We ran vdW-DF3-opt2 on La10 O1 Se14 (I41/acd) and found that its lattice parameter along the a axis is 15.868 Å and its c lattice constant is 20.955 Å. Experiment gives it a = 15.888, c = 21.014 Å (153 K, diffraction).
When monoclinic CePO4 is calculated with HSE, the lattice parameter along the a axis is 6.463 Å, the lattice constant b is 7.052 Å, the c lattice constant is 8.203 Å and the angle between the a and c axes is 125.90 °. Measurements on it find b = 7.025 Å (powder X-ray diffraction, on the paper's own axes).
We ran GGA-PBE on CaCu5-type LaNi5 (P6/mmm) and found that its lattice parameter along the a axis is 5.002 Å and its c lattice constant is 3.983 Å. As measured, it has a = 5.017, c = 3.977 Å (CaCu5 type, 298 K).
When RhSi (P21/c) is calculated with optB88-vdW, the lattice parameter along the a axis is 4.622 Å, the lattice constant b is 4.585 Å, the c lattice constant is 5.665 Å and the angle between the a and c axes is 114.43 °. Experiment gives it a = 4.589, b = 4.573, c = 5.524 Å (powder, on the paper's own axes).
We ran rVV10 on P-phase NaNbO3 (Pbcm) and found that its lattice parameter along the a axis is 5.546 Å, its lattice constant b is 5.624 Å and its c lattice constant is 15.620 Å. In experiments on it, a = 5.506, b = 5.566, c = 15.52 Å (diffraction, on the paper's own axes).
We ran SCAN on rock-salt CaTe (Fm-3m) and found that its lattice parameter along the a axis is 6.377 Å. When it is measured, a = 6.36 Å (NaCl type).
We ran r2SCAN+D4 on Mg3 N4 Si1 Sr1 (I41/a) and found that its lattice parameter along the a axis is 11.485 Å and its c lattice constant is 13.510 Å. When Mg3 N4 Si1 Sr1 (I41/a) is measured, a = 11.495, c = 13.512 Å (293 K, diffraction).
We ran GGA-PBE on Na1 O10 Te4 Y1 (P42/nbc) and found that its lattice parameter along the a axis is 9.125 Å and its c lattice constant is 13.608 Å. In experiments on it, a = 8.934, c = 13.485 Å (298 K, diffraction).